Crystal & Symmetry & Case & Theory & Volume per atom [Å^3/atom] & expt. \\
\hline
AgIn23Sb8S48 & Pm & - & HSEsol & 24 & - \\
SiSe2 & P2_1/c & - & r2SCAN+rVV10 & 27 & SiSe2 (Ibam): volume = 28.28 Å³/atom (diffraction) \\
Cs2NaY4CuTa8O28 & C2 & - & HSE & 15 & - \\
BaZr4Tc3Sb & P4/nmm & - & r²SCAN & 23 & - \\
AlGeTaO6 & P4_2nm & - & r²SCAN & 10 & - \\
Na7GdBe8GaO4(AsO4)7 & C2 & - & r²SCAN & 12 & - \\
Ti3Au2Al4 & I4/mmm & - & r²SCAN & 16 & - \\
La2MnNbO6 & P2_1/c & - & r²SCAN & 13 & - \\
Cs3Ti12Al2Sb6 & C2/m & - & r2SCAN+rVV10 & 24 & - \\
Zr8W16O63Se & R3 & - & r²SCAN & 18 & - \\
TlTi4V2O4N4 & P2_1/m & nonmagnetic calculation & r²SCAN & 12 & - \\
Ti3Pd2AuBN2 & P2/m & - & r²SCAN & 12 & - \\
Lu2Mn3O7 & Pnnm & - & r²SCAN & 12 & - \\
HfZr2O6 & P4_2/nmc & - & r²SCAN & 11 & - \\
Zr2Cu2As3 & R-3m & - & r²SCAN & 18 & - \\
LiPd2Si & Fm-3m & - & r²SCAN & 13 & - \\